According to DFT (r2SCAN), hexagonal Ru3Sc3GeSi2 (No. 189) has a net moment of 0.00 μB/atom.
At the HSE06+D3 level, monoclinic B2F4 (No. 14) shows a net moment of 0.00 μB/atom.
According to r2SCAN0, CsScHf3O8 (Cm) has a net moment of 0.00 μB/atom.
At the hybrid DFT (HSE06) level, hexagonal Sm3LiSiS7 (No. 173) (remark: 4f moments left out) shows a net moment of 0.00 μB/atom.
According to DFT (r2SCAN), cubic NbCo2Sb (No. 225) has a net moment of 0.00 μB/atom.
According to DFT (r2SCAN), tetragonal Ni4Mn2TaZrSb4 (No. 82) has a net moment of 0.78 μB/atom.
According to r2SCAN+U, La5V2O12 (C2) (remark: the magnetic order is undecided) has a net moment of 0.05 μB/atom.
According to DFT (r2SCAN), rhombohedral HfPbO3 (No. 161) has a net moment of 0.00 μB/atom.
At the DFT (r2SCAN) level, BaCu2Ga2 (I4/mmm) shows a net moment of 0.00 μB/atom.
At the DFT (r2SCAN) level, Be4Si (I4/m) shows a net moment of 0.00 μB/atom.
At the r2SCAN+rVV10 level, BaInTiNbO6 (R3m) shows a net moment of 0.00 μB/atom.
According to DFT (r2SCAN), tetragonal NbTiAlO6 (No. 102) has a net moment of 0.00 μB/atom.
At the DFT-PBEsol level, cubic BeNi2Si (No. 225) shows a net moment of 0.00 μB/atom.
At the r2SCAN+rVV10 level, triclinic ordered In0.75GaAl0.25Se3S2 (No. 1) shows a net moment of 0.00 μB/atom.
At the r2SCAN+rVV10 level, rhombohedral Zn2HgAg2 (No. 166) shows a net moment of 0.00 μB/atom.
At the DFT (r2SCAN) level, orthorhombic AgCs2F4 (No. 64) (remark: the magnetic order is undecided) shows a net moment of 0.14 μB/atom. In experiments on AgCs2F4 (Cmce), the saturation moment per atom is 0.1143 μB (K2NiF4-type layered perovskite, powder, 5 K, field-magnetization scan).